Task: estimate the HISS result for CdLu3N [Pm-3m].
Answer: calculated E_g 0.00 eV

Task: estimate the DFT-HSE06 result for ordered BaTe0.75Se0.25 [Pm-3m].
Answer: calculated lowest direct bandgap 2.415 eV

Task: estimate the DFT-r2SCAN result for NaHgBiF6 [P3].
Answer: CBM effective mass 2.29 m_e

Q: What does PET-OMat-S+D3(BJ) (machine-learned potential) give for ordered AlP0.5As0.5 [R3m]?
A: The atomic volume is 21.5 Å³ per atom.

Task: estimate the HSE06+D3(BJ) result for CH5NO2 [Pc] (at 3 GPa).
Answer: atomic volume 7.6 Å³ per atom

Task: estimate the PET-OMAD-S (machine-learned potential) result for Mo2Ru [I4/mmm].
Answer: atomic volume 14.9 Å³ per atom

Task: estimate the PBE0 result for CaS3 [Aea2] (-2.25% biaxial strain in the (001) plane, other dimensions held).
Answer: calculated E_g 2.56 eV

Task: estimate the WC result for IrPdCuAl [F-43m] (+1% uniaxial strain along [110], other dimensions held).
Answer: calculated E_g 0.00 eV

Task: estimate the BEEF-vdW result for SnInSeS [R3m].
Answer: calculated E_g 0.00 eV

Task: estimate the DFT-PBEsol result for Al3BN2As2 [P3m1].
Answer: heat of formation -0.52 eV per atom

Task: estimate the optPBE-vdW result for ordered Hf0.25Zr0.5Ti0.25O2 [P-42m] (+0.5% biaxial strain in the (100) plane).
Answer: strain energy per atom 0.597 meV/atom and average in-plane stress (tensile positive) 2.002 GPa

Task: estimate the DFT (LDA) result for tetragonal scheelite BiVO4 (+1% uniaxial strain along [001]).
Answer: atomic volume 12.5 Å³ per atom
As measured, unstrained BiVO4 (Pbcn) has a volume of 13.51 Å³/atom (diffraction).

Q: What does PET-OMAD-S (machine-learned potential) give for Zr2Pt2GaSb [I-42d]?
A: The frequency of the lowest Γ-point optical mode (negative values denote imaginary frequencies) is 97.73 1/cm.

Q: What does MACE-MPA-0 (machine-learned potential) give for BaLa2HfO6 [R3]?
A: The Hill shear modulus is 38.42 GPa, the Young's modulus (Voigt–Reuss–Hill average) is 102.5 GPa, the second-order elastic constant C11 is 188.2 GPa, the second-order elastic constant C12 is 104.0 GPa, the second-order elastic constant C13 is 64.79 GPa and the second-order elastic constant C33 is 124.1 GPa.

Q: What does AM05 give for NbCo2Cu [Fm-3m] (-1.5% biaxial strain in the (001) plane)?
A: The electronic density of states near the Fermi level (within about 0.2 eV) is 0.372 states/eV per atom, the avg. Fermi velocity v_F is 3.586 10⁵ m/s, the strain energy per atom is 0.941 meV/atom and the average in-plane stress (tensile positive) is -0.740 GPa.

Task: estimate the DFT-HSE06 result for BaFeRhP2 [I-4m2] (remark: without LO-TO splitting).
Answer: maximum zone-center phonon frequency (no LO-TO splitting) 413 1/cm

Q: What does AM05+SOC give for Y2LaSi6 [P6/mmm] (remark: doubtful)?
A: The electronic density of states near the Fermi level (within about 0.2 eV) is 0.541 states/eV per atom.

Task: estimate the DFT-HSE06 result for Ca2HgNBi [P4/mmm].
Answer: atomic volume 22.4 Å³ per atom

Task: estimate the DFT-HSE06 result for PtCu4 [I4/m] (remark: without LO-TO splitting).
Answer: maximum zone-center phonon frequency (no LO-TO splitting) 210 1/cm

Q: What does WC give for InAg2Sb [R-3m]?
A: The atomic volume is 21.5 Å³ per atom.

Q: What does DFT-r2SCAN give for In4Al3P6Sb [Cm] (+3% shear strain between [001] and [010])?
A: The strain energy per atom is 3.196 meV/atom and the τ is 1.395 GPa.

Q: What does DFT-HSE06 give for In2Se [R-3m] (on the lattice of In2S)?
A: The calculated E_g is 0.00 eV.

Task: estimate the vdW-DF3-opt1 result for tetragonal WO3 [P4/nmm] (+3% shear strain between [001] and [110]).
Answer: calculated E_g 0.56 eV
Experimentally, WO3 (P21/c) has a band gap of 2.7 eV (n-type).

Q: What does DFT-PBEsol give for LaCuSe2 [Pmma]?
A: The atomic volume is 26.3 Å³ per atom.
In the lab, LaCuSe2 (P21/c) shows a volume of 23.06 Å³/atom (diffraction).